First-principles data

With r²SCAN, we obtain for Sb_Si (site 3 of 3) in Au5Ca4Si3 [Cm, No. 8] (1 in every 9 substituted) a cell parameter a of 10.61 Å, a unit-cell parameter b of 4.477 Å, a lattice constant c of 10.64 Å, a mean distance between the dopant and its 4 nearest neighbours of 2.816 Å and a per-atom volume change ΔV/V_0 of 1.808 %.
With r²SCAN, we obtain for GaPdF6 [P-1, No. 2] a cell parameter a of 4.925 Å, a unit-cell parameter b of 4.936 Å and a lattice constant c of 5.307 Å.
With r²SCAN, we obtain for Sn3WS4Se4 [R3m, No. 160] a cell parameter a of 7.588 Å and a lattice constant c of 18.20 Å.
Calculations on CsAgF3 [C2/m] with GGA-PBEsol yield a cell parameter a of 8.928 Å, a unit-cell parameter b of 8.917 Å and a lattice constant c of 4.339 Å.
With HSE06+D3, we obtain for Te_S (4-fold site) in Bi2OS2 [P4/nmm, No. 129] (25% Te doping) a cell parameter a of 3.982 Å, a lattice constant c of 14.88 Å, a mean distance between the dopant and its 4 nearest neighbours of 3.038 Å and a per-atom volume change ΔV/V_0 of 9.488 %.
Calculations on Cl_S in ordered Li2S0.5Se0.5 [P4/mmm, No. 123] (1 in every 4 substituted) with r²SCAN yield a cell parameter a of 4.141 Å, a lattice constant c of 5.851 Å and a per-atom volume change ΔV/V_0 of 1.559 %.
Calculations on Ti2CSi [P63/mmc] with r²SCAN yield a cell parameter a of 3.048 Å and a lattice constant c of 12.79 Å. Experimentally, it has a = 3.047, c = 12.804 Å (powder XRD).
Calculations on Ge11SiC4 [Pm] with r²SCAN yield a cell parameter a of 8.476 Å, a unit-cell parameter b of 3.574 Å and a lattice constant c of 8.747 Å.
With r²SCAN, we obtain for La3PdGa3Ge2 [P-62m] a cell parameter a of 7.332 Å, a lattice constant c of 4.406 Å, a ρ of 7.104 g/cm3, a mean NN distance of 2.870 Å and a shortest interatomic distance d_min of 2.746 Å.
Calculations on Pb_Ag in AgPt2B [P2_1/m, No. 11] (1 in every 8 substituted) with r²SCAN yield a cell parameter a of 2.897 Å, a unit-cell parameter b of 5.591 Å, a lattice constant c of 7.115 Å, a mean distance between the dopant and its 13 nearest neighbours of 2.995 Å and a per-atom volume change ΔV/V_0 of 2.001 %.
With r²SCAN, we obtain for Ga_Hg in ordered Mg0.75Hg0.25Se [P-43m, No. 215] (1 in every 4 substituted) a cell parameter a of 5.995 Å, a mean distance between the dopant and its 4 nearest neighbours of 2.501 Å and a per-atom volume change ΔV/V_0 of -0.377 %.
With r2SCAN+rVV10, we obtain for Fe_Mo (next to 4 Se and 2 Te) in MoTaSe3Te [Pmm2, No. 25] (25% Fe doping) a cell parameter a of 3.427 Å, a unit-cell parameter b of 13.34 Å, a lattice constant c of 5.912 Å, a mean distance between the dopant and its 6 nearest neighbours of 2.524 Å and a per-atom volume change ΔV/V_0 of -0.895 %.
Calculations on Zn_Cu in CuPSe [Pnma, No. 62] (1 in every 8 substituted) with r²SCAN yield a cell parameter a of 11.50 Å, a unit-cell parameter b of 3.855 Å, a lattice constant c of 5.307 Å, a mean distance between the dopant and its 4 nearest neighbours of 2.433 Å and a per-atom volume change ΔV/V_0 of 1.360 %.
With HSE, we obtain for P_O (site 3 of 4) in hexagonal GaYO3 [P6_3cm, No. 185] (1 in every 18 substituted) a cell parameter a of 6.169 Å, a lattice constant c of 11.76 Å, an average distance from the dopant site to its nearest neighbor of 2.166 Å and a per-atom volume change ΔV/V_0 of 4.416 %.
With r2SCAN+rVV10, we obtain for W_Nb in 2H-niobium diselenide (1 in every 8 substituted) a cell parameter a of 3.446 Å, a lattice constant c of 13.00 Å, a mean distance between the dopant and its 6 nearest neighbours of 2.552 Å and a per-atom volume change ΔV/V_0 of -0.910 %.
With r2SCAN+D3(BJ), we obtain for W3MoSe8 [P-6m2] a cell parameter a of 3.300 Å and a lattice constant c of 26.11 Å.
Calculations on In_Pb in Ti3PbO7 [P2_1/m, No. 11] (1 in every 4 substituted) with r²SCAN yield a cell parameter a of 6.575 Å, a unit-cell parameter b of 3.774 Å, a lattice constant c of 10.77 Å, a mean distance between the dopant and its 5 nearest neighbours of 2.159 Å and a per-atom volume change ΔV/V_0 of -0.984 %.
Calculations on Ge_Ga in Ga2TaSr3O9 [P-3m1, No. 164] (1 in every 4 substituted) with r²SCAN yield a cell parameter a of 5.528 Å, a lattice constant c of 6.817 Å, a mean distance between the dopant and its 6 nearest neighbours of 1.902 Å and a per-atom volume change ΔV/V_0 of -1.325 %.
Calculations on RhNi4Al5 [P4/mmm] with r²SCAN yield a cell parameter a of 2.892 Å, a lattice constant c of 14.42 Å, a ρ of 6.505 g/cm3, a mean NN distance of 2.494 Å and a shortest interatomic distance d_min of 2.484 Å.
With r²SCAN, we obtain for Pd3Rh [I4/mmm, No. 139] a cell parameter a of 3.877 Å and a lattice constant c of 7.856 Å.
With r²SCAN, we obtain for Al substituting for Mg (site 2 of 3) in Ba2Mg3Si4 [C2/m] (8.33% Al) a cell parameter a of 12.12 Å, a unit-cell parameter b of 4.603 Å, a lattice constant c of 15.59 Å, a mean distance between the dopant and its 4 nearest neighbours of 2.684 Å and a per-atom volume change ΔV/V_0 of -0.834 %.
Calculations on Y5InAl2 [Fmmm] with r²SCAN yield a cell parameter a of 11.13 Å, a unit-cell parameter b of 11.13 Å and a lattice constant c of 14.39 Å.
Calculations on Cu2Ni2MoNb3 [P4mm, No. 99] with r²SCAN yield a cell parameter a of 4.525 Å, a lattice constant c of 5.635 Å, a ρ of 8.912 g/cm3, a mean NN distance of 2.578 Å and an average nearest-neighbor distance around Ni (CN = 14) of 2.804 Å.
Calculations on Sn_Al in AlZr5Sb3 [P6_3/mcm, No. 193] (1 in every 4 substituted) with r²SCAN yield a cell parameter a of 8.722 Å, a lattice constant c of 5.860 Å, a mean distance between the dopant and its 8 nearest neighbours of 2.873 Å and a per-atom volume change ΔV/V_0 of 1.050 %.